Computed values

When InGaAsP [P-4m2] (+0.75% uniaxial strain along [001]) is calculated with hybrid DFT (HSE06), the calculated minimum direct band gap is 1.136 eV, the strain-induced change in total energy is 0.325 meV/atom and the uniaxial stress (tension positive) is 0.575 GPa.
We ran AM05 on ordered Sr1.5Ca0.5Mg [P4/mmm, #123] and found that its density of states within about 0.2 eV of the Fermi energy is 0.978 states/eV per atom.
Experiment gives unstrained Ni3Pt (Cu3Au type (L1_2), ordered, Pm-3m) a saturation moment per atom of 0.38 μB (annealed, ordered; extrapolated to 0 K). When L12 Ni3Pt [Pm-3m, #221] (ε_biax = -2% in the (110) plane) is calculated with DFT-LDA, the magnetic moment per atom is 0.41 Bohr magnetons per atom.
When La2NaTe4Tl [P2/m, #10] is calculated with DFT (r2SCAN) (remark: without LO-TO splitting), the highest Γ-point phonon frequency is 146 cm-1.
We ran PBE0 on BeCd2O3 [Imm2, #44] and found that its calculated band-gap energy is 2.59 eV.
Experiment gives CsI (CsCl type, Pm-3m) a transverse speed of sound of 1.276 km/s (286 K, Hill average from single-crystal constants, ultrasonic pulse). Experiment gives CsI (Pm-3m) a Debye temperature of 125.6 K (from elastic constants, elastic constants at 4.2 K). When caesium iodide (CsI) [Fm-3m, #225] is calculated with DFT (PBEsol), the speed of sound (shear waves, polycrystal) is 1.071 km s⁻¹ and the Debye temperature from elastic wave velocities is 93.23 K.
When AuCd2AlSe4 [I-42m] is calculated with DFT-LDA (remark: doubtful: the gap is so narrow that the bands may be crossed or inverted), the calculated minimum direct band gap is 0.130 eV.
We ran DFT (PBEsol) on SY2 [P4/nmm, #129] (same cell size and shape as Sc2S) and found that its density of states within about 0.2 eV of the Fermi energy is 0.825 states/eV per atom, its direction-averaged ωp is 3.555 eV, its Drude plasma frequency for light polarized in the basal plane is 3.825 eV, its intraband plasma frequency ωp (E ∥ c) is 2.941 eV, its orientationally averaged ρλ figure of merit is 14.09 10⁻¹⁶ Ω m² and its basal-plane ρλ is 12.95 10⁻¹⁶ Ω m².
When ZnAlAsO [Pca21] is calculated with hybrid DFT (HSE06), the cell volume per atom is 16.5 A^3/atom.
When NaIr2 [Fd-3m] is calculated with hybrid DFT (HSE06), the density of states within about 0.2 eV of the Fermi energy is 0.607 states/eV per atom, the modulus of rigidity (Hill average) is 57.74 GPa, the E_Hill is 155.8 GPa, the elastic stiffness coefficient c11 is 230.8 GPa, the elastic stiffness coefficient c12 is 142.4 GPa and the elastic stiffness coefficient c44 is 69.02 GPa.
When Ni3PdSi2 [P4mm, #99] is calculated with DFT (r2SCAN), the cell volume per atom is 12.0 A^3/atom.
When ordered Rb0.5Na0.5LiS [P4mm, #99] is calculated with DFT (r2SCAN), the a-axis length is 4.138 Å, the c lattice constant is 7.660 Å, the calculated density is 2.360 g/cm³ and the avg. NN distance rNN is 2.659 Å.